Calculated properties

DFT-r2SCAN predicts that Y6C3Te2 (C2/m, monoclinic) has an average volume per atom of 23.5 Å³ per atom.
DFT-r2SCAN predicts that Mo2ZnC (R3m, rhombohedral) has an average volume per atom of 13.1 Å³ per atom.
r2SCAN+rVV10 predicts that C6H4O2NI (P21, monoclinic) has an average volume per atom of 12.3 Å³ per atom. In the lab, C6H4O2NI (P21) shows a volume of 12.93 Å³/atom (213 K, diffraction).
r2SCAN+rVV10 predicts that AgIn12Bi6 (R-3, rhombohedral) has an average volume per atom of 29.0 Å³ per atom.
r2SCAN+U gives Cs4LaNp3O12 (I4/mmm, tetragonal) an average volume per atom of 17.4 Å³ per atom.
DFT-r2SCAN predicts that CaZn4Ga3 (P4/mmm) has an average volume per atom of 18.2 Å³ per atom.
r2SCAN+rVV10 predicts that SrF (P4/nmm, tetragonal) has an average volume per atom of 26.7 Å³ per atom.
DFT-r2SCAN predicts that Mg3RuZn8 (P3m1) has an average volume per atom of 14.9 Å³ per atom.